First-principles data

Ta3Se in #223 was studied in HSE06, where its volume equals 17.1 Å³/atom.
V3GaO8 in #8 (-1.2% uniaxial strain along [010]) was studied in r2SCANh, where its volume equals 11.2 Å³/atom.
Ti4TaAg3Al2 in #99 was studied in r2SCAN, where its volume equals 16.6 Å³/atom.
SrCu2O2 in #141 (-2% uniaxial strain along [001]) was studied in rigid-ion Morse (force field) (remark: doubtful: it relaxed to a cell whose proportions differ from the given one's by over 8%), where its volume equals 13.6 Å³/atom.
Within r2SCAN+D4, Cs2Li4PSb in #25 is found to have a volume of 28.3 Å³/atom.
Within r2SCAN, NbWSi in #69 is found to have a volume of 15.3 Å³/atom.
cinnabar-type HgSe in P3221 was studied in PET-MAD-S 1.6+D3(BJ) (machine-learned potential), where its volume equals 26.7 Å³/atom. As measured, HgSe (F-43m) has a volume of 28.07 Å³/atom (diffraction).
C2BrNO in P-1 (at 4.5 GPa) was studied in SevenNet-l3i5+D3(BJ) (machine-learned potential), where its volume equals 15.0 Å³/atom.
CaMoAsO6 in #149 was studied in r2SCAN, where its volume equals 12.4 Å³/atom.
Within r2SCAN+SOC, InGaNBi in P3m1 is found to have a volume of 23.8 Å³/atom.
Hf4PdAl in #97 was studied in r2SCAN, where its volume equals 19.8 Å³/atom.
TaGeSi in #12 was studied in r2SCAN, where its volume equals 15.3 Å³/atom.
WTiSn2S8 in #12 was studied in N12, where its volume equals 21.7 Å³/atom.
Within vdW-DF, TaAgCu2 in #225 is found to have a volume of 15.3 Å³/atom.
Within PET-OMat-S (machine-learned potential), ZnMnSn in #129 (remark: not the ground state) is found to have a volume of 17.6 Å³/atom.
Within optB88-vdW, PtCu in #129 is found to have a volume of 13.9 Å³/atom.